First-principles data

According to DFT (r2SCAN), Zr4TaW2Tc3C5 (P4/mmm) has a ΔEf of -0.6 eV per atom.

According to DFT (r2SCAN), TiVMnC (I4mm) has a ΔEf of -0.5 eV per atom.

According to DFT (r2SCAN), Pt2O3 (Ama2) (remark: the magnetic order is undecided) has a net magnetization of 0.2 μ_B/atom.

According to DFT (r2SCAN), CoPd7Ga4 (Pm) has an average volume per atom of 14 Å³/atom.

At the DFT (r2SCAN) level, ZnGa2TiO6 (Cm) (spin-restricted) shows a D_calc of 5.58 g/cm³ and a crystal binding energy relative to isolated atoms of 5.26 eV per atom.

At the DFT (r2SCAN) level, Ti2Fe4GeSb (P4/mmm) shows a largest local moment of 1.69 μB, a magnetisation μ0M of 0.00 T and an abs(P(EF)) of 0.00 %.

According to DFT (r2SCAN), Mn4Co4Ge7 (I4/mmm) has a ΔEf of -0.1 eV per atom.

At the r²SCAN+rVV10 level, InZr3N5 (P-1) shows a net magnetization of 0.0 μ_B/atom.

According to DFT (r2SCAN), Sr3ScAs3 (Pnma) has an average volume per atom of 30 Å³/atom.

At the DFT (r2SCAN) level, BaTiO (Cmcm) (remark: the magnetic order is undecided) shows a largest local moment of 0.09 μB, a magnetisation μ0M of 0.00 T, an abs(P(EF)) of 1 % and an energy gain of the FM state over the most stable alternative spin configuration of 3 meV per magnetic atom.

As measured, Ba2Mn3Sb2O2 (I4/mmm) has an ordered moment of 3.62 μB (for Mn, the larger of the two Mn sites' moments, at 6 K, by neutron diffraction, on a single crystal). At the DFT (r2SCAN) level, Ba2Mn3Sb2O2 (I4/mmm) shows a largest local moment of 4.11 μB, a magnetisation μ0M of 0.00 T, an abs(P(EF)) of 0.00 % and an energy gain of the FM state over the most stable alternative spin configuration of -238 meV per magnetic atom.

At the r²SCAN+rVV10 level, Bi2Cd2Mn3In2Ga2Te8 (Pmm2) shows a ΔEf of -0.4 eV per atom.